Mn2 Se1 Te1 (space group P3m1), on the lattice of Cd2SeTe
functional: hybrid DFT (HSE06)
magnetization M: 2.50 μB/atom

Au6 In1 Sb1 (space group Pmm2), +3% uniaxial strain along [100]
functional: DFT (r2SCAN)
calculated E_gap: 0.00 eV

Au5 Zn3 (space group P4/mmm), at 5 GPa
functional: DFT (r2SCAN)
relative volume change: -3.296 %

Al4 Co1 Ir5 (space group P4/mmm), at 20 GPa
functional: DFT-PBEsol
DOS within ~0.2 eV of EF: 0.489 states/eV per atom
spin polarization near the Fermi level: -57.56 %
maximum spin magnetic moment on a single atom: 1.871 Bohr magnetons

Ba2 Ca1 Se3 (space group P3̄m1), on the lattice of Ba2CaS3
functional: DFT (LDA)
calculated direct gap Eg,dir: 1.905 eV

Pt7Al (space group Fm-3m)
functional: DFT (r2SCAN)
crystallographic density Dx: 19.20 g/cc
mean nearest-neighbour distance: 2.772 Å
unit cell dimension a: 7.840 Å
mean distance d_avg of the 12 nearest atoms from the Pt site: 2.772 Å

S3 Se1 Zr2 (space group Cm)
functional: vdW-DF-C09
remark: doubtful
DOS within ~0.2 eV of EF: 0.471 states/eV per atom

BaP2O4H4 (space group Ccce)
functional: evGW0@r2SCAN
calculated direct gap Eg,dir: 8.195 eV

Cu1 Ni1 Ti4 (space group P4/mmm), at 2 GPa
functional: rVV10
DOS within ~0.2 eV of EF: 0.634 states/eV per atom

KCO₂H (space group Cmcm), +1% biaxial strain in the (100) plane
functional: optPBE-vdW
conduction-band effective mass: 2.22 m₀

C2 Ge5 Si5 (space group Cm), +1.6% uniaxial strain along [010]
functional: GFN1-xTB (tight binding)
DOS within ~0.4 eV of EF: 0.154 states/eV per atom

anatase TiO₂, +2% biaxial strain in the (001) plane
functional: GFN1-xTB (tight binding)
calculated E_gap: 1.71 eV
lab value: unstrained TiO2 (anatase, I41/amd): band gap 3.14 eV (powder, single-beam photoacoustic spectroscopy)